HSE06 predicts that PdIn5 in P4/mmm (-0.75% uniaxial strain along [110]) has a cell volume per atom of 25.3 Å³ per atom.

HSE06 predicts that In3AlNAs3 in P3m1 (on the lattice of Ga3AlNAs3) has a computed bandgap of 0.00 eV.

PET-OMat-S (machine-learned potential) predicts that Ag₂CuSnS₄ in I4̄2m has a ΔEf of -0.23 eV atom⁻¹.

LDA predicts that LaMnTiSi₂ in I4̄m2 has an orbital part of the moment on the most strongly magnetic element of 0.038 μ_B and a Poisson's ratio (Voigt–Reuss–Hill average) of 0.301.

BLYP gives Ga4BPAs4 in Imm2 (+1% biaxial strain in the (100) plane) a cell volume per atom of 22.9 Å³ per atom.

PBEsol predicts that Co₉Cu₅ in Amm2 (under biaxial strain of +2.4% in the (001) plane) has an electronic DOS in a window of about ±0.4 eV centered on the Fermi energy of 1.000 states/eV per atom, a spin polarisation near the Fermi level of -63.92 %, a largest atomic spin magnetic moment of 1.604 μ_B and an avg. in-plane stress (+ = tension) of 7.944 GPa.

r2SCAN+rVV10 predicts that W₂Ti₂S₅Se₃ in P3m1 has an electronic DOS in a window of about ±0.4 eV centered on the Fermi energy of 0.355 states/eV per atom.

rSCAN gives Mg₂ZnS₂Se in I4mm (remark: doubtful: it includes the strain energy of another functional's geometry) a ΔEf of -1.26 eV atom⁻¹.

r2SCAN predicts that Na₃VTe₄ in R3m (under 1.5 GPa) has a computed bandgap of 0.25 eV.

LDA predicts that Na₂H₁₆SO₁₂ in P1̄ (under biaxial strain of +1.5% in the (001) plane) has an average electron effective mass of 0.52 m₀.

LDA predicts that TaRe₂S₂Se₄ in P3m1 (remark: doubtful: it includes the strain energy of another functional's geometry) has a ΔEf of -0.49 eV atom⁻¹.

r2SCAN+rVV10 gives CaAg₂Si₂ in I4/mmm an electronic DOS in a window of about ±0.2 eV centered on the Fermi energy of 0.265 states/eV per atom.

PBEsol gives Co₃BSn in Pm3̄m a min. optical phonon freq. at Γ (imag. as negative) of 146.9 cm-1.

r2SCAN predicts that Al₂Se₃S₂ in Cm (uniaxial strain ε = -1% along [010]) has a cell volume per atom of 23.8 Å³ per atom.

HISS predicts that Pd2Si in P-62m has a cell volume per atom of 13.9 Å³ per atom. Experimentally, it has a volume of 13.94 Å³/atom (diffraction).

LDA predicts that monoclinic ferrocene (C₁₀H₁₀Fe) (under 3 GPa) has a computed Eg^dir of 2.551 eV.